Calculated properties

L10 PtMn, uniaxial strain ε = +0.8% along [001]; HSE06; E_strained − E_unstrained 0.328 meV/atom; stress along the uniaxial loading direction (positive for tension) 0.998 GPa
Pb3ZnSeTe3 [Cm, #8], fixed Cd3ZnSeTe3 cell; HSEsol; calculated Eg^dir 0.874 eV
Sc2TiRu3Si3 [Amm2, #38]; r2SCAN; cell volume per atom 15 Å3/atom
BiGaO2S [P4mm, #99]; PBEsol; electron effective mass m* 0.29 m_e
Mo2RhAl [P4/mmm, #123]; PBEsol; cell volume per atom 15 Å3/atom
Cs2NaZnF6 [Fm-3m, #225]; HSE06 (remark: doubtful: the average over energy may be far from the value at the Fermi level itself, and can even change the other way); DOS within ~0.2 eV of EF 0.850 states/eV per atom
K2CaCdP2 [P-4m2, #115]; PET-OMat-S (machine-learned potential); ΔHf -0.6 eV atom⁻¹
In3GaTe6 [R3, #146]; PBEsol; ΔHf -0.2 eV atom⁻¹
Pd2Ag2Zn [I4/mmm, #139]; PBEsol (remark: without LO-TO splitting); highest optical phonon frequency at Γ 223 cm-1
ZrRhCo4 [F-43m, #216]; PBEsol; cell volume per atom 13 Å3/atom
AuCu [Pmma, #51]; MACE-MPA-0 (machine-learned potential); cell volume per atom 15 Å3/atom [measured: AuCu (P4/mmm): volume = 14.39 Å³/atom (diffraction)]
AlSiCN [P3m1]; DD-r²SCANH; calculated Eg^dir 5.950 eV